Calculated properties

With PBEsol, we obtain for Ta2Mn2Ir3Rh [Fmmm] (remark: doubtful: it relaxed to a cell whose proportions differ from the given one's by over 8%) an average DOS within approximately ±0.2 eV of the Fermi level of 0.732 states/eV per atom, a spin polarisation near the Fermi level of -37.08 % and a largest local spin magnetic moment μ_spin of 2.140 Bohr magnetons. With MACE-MPA-0 (machine-learned potential), we obtain for rhombohedral Sn2Ge2SSe3 [R3m, no. 160] a lowest Γ-point phonon frequency excluding acoustic modes (imaginary reported as negative) of 40.99 cm^-1. With r²SCAN, we obtain for perovskite YGaO3 an average electron effective mass of 0.47 m₀. Calculations on LaTi2CoPd [I4mm] with HSE06 yield a formation enthalpy of -0.26 eV/atom. Calculations on trigonal B2Al4P5As [P3m1, no. 156] (biaxial ε_∥ = -0.75%, (0001) plane) with PBEsol yield a lowest Γ-point phonon frequency excluding acoustic modes (imaginary reported as negative) of 54.48 cm^-1. With r2SCAN+D3(BJ), we obtain for Sc2Pd3Sn2 [R3m] a formation enthalpy of -0.92 eV/atom. Calculations on tetragonal LaZr2Ir2 [I4/mmm, no. 139] (under an applied pressure of 3 GPa) with mBEEF yield a volume per atom of 21.8 Å3/atom. Calculations on L21 MnPd2In (+1.5% biaxial (001) strain at constant perpendicular cell length) with PBEsol yield a lowest Γ-point phonon frequency excluding acoustic modes (imaginary reported as negative) of 107.2 cm^-1. Calculations on triclinic As2OSeS [P1, no. 1] with rVV10 yield an average electron effective mass of 0.23 m₀. Calculations on tetragonal Mo3Si4 [I4/mmm, no. 139] with HSE06 yield an average DOS within approximately ±0.2 eV of the Fermi level of 0.217 states/eV per atom. Calculations on monoclinic Sc2Ti2O7 [C2/m, no. 12] (using the Sc2Si2O7 cell parameters) with HSE06 yield a theoretical E_g (direct) of 5.460 eV. With PBEsol, we obtain for tetragonal CsSrAs [P4/nmm, no. 129] a second-order elastic constant C13 of 13.28 GPa, a second-order elastic constant C33 of 33.13 GPa, a second-order elastic constant C44 of 4.30 GPa, a Hill-averaged Poisson ratio of 0.307, a v_L (polycrystal) of 2.708 km/s and a transverse acoustic velocity v_T in polycrystalline form of 1.430 km/s. Calculations on cubic Cs2AgYCl6 [Fm-3m, no. 225] with PBEsol yield a theoretical E_g of 3.69 eV. With r²SCAN, we obtain for tetragonal Sr2TiRuO6 [I4/m, no. 87] an a of 5.528 angstrom, a c-axis length of 7.850 angstrom, a ρ_calc of 5.817 g/cm³, a mean nearest-neighbour (NN) spacing of 2.095 angstrom, a minimum first-shell distance around Ti of 1.949 angstrom and a maximum distance from Ti to its first-shell neighbors of 1.951 angstrom. Calculations on rhombohedral Mg2Zn5S7 [R3m, no. 160] with MACE-MPA-0 (machine-learned potential) yield a lowest Γ-point phonon frequency excluding acoustic modes (imaginary reported as negative) of 30.71 cm^-1. Calculations on orthorhombic Ti2Al [Cmcm, no. 63] (using the V2Al cell parameters) with optB86b-vdW yield a magnetic moment of 0.13 μ_B/atom. With HSE06, we obtain for tetragonal SrZn2GaSi [I4mm, no. 107] a lowest Γ-point phonon frequency excluding acoustic modes (imaginary reported as negative) of 88.20 cm^-1. With HSE06, we obtain for trigonal RaSr2Se3 [P-3m1, no. 164] (+2% biaxial (11-20) strain at constant perpendicular cell length) a theoretical E_g (direct) of 3.337 eV. With PBEsol, we obtain for FeSbS [P21/c] a bulk modulus B_0 of 141 GPa. With r²SCAN, we obtain for hexagonal Ca2Zn2GeSn [P-6m2, no. 187] (using the Sr2Zn2GeSn cell parameters) (remark: without LO-TO splitting) a highest optical phonon frequency at Γ of 211 cm^-1. Calculations on monoclinic SnSi4Ge2C [Pm, no. 6] (biaxial ε_∥ = +2%, (001) plane) with HSE06 yield a lowest Γ-point phonon frequency excluding acoustic modes (imaginary reported as negative) of 59.23 cm^-1. Calculations on trigonal Ga3Al2BP6 [P3m1, no. 156] with GFN1-xTB (tight binding) yield a lowest Γ-point phonon frequency excluding acoustic modes (imaginary reported as negative) of 49.21 cm^-1. Calculations on rhombohedral ZnCN2 [R-3m, no. 166] with LDA yield a volume per atom of 10.1 Å3/atom. Experiment gives ZnCN2 (I-42d) a volume of 13.16 Å³/atom (293 K, diffraction). With r²SCAN, we obtain for cubic Sn3InO [Pm-3m, no. 221] an average DOS within approximately ±0.2 eV of the Fermi level of 0.388 states/eV per atom.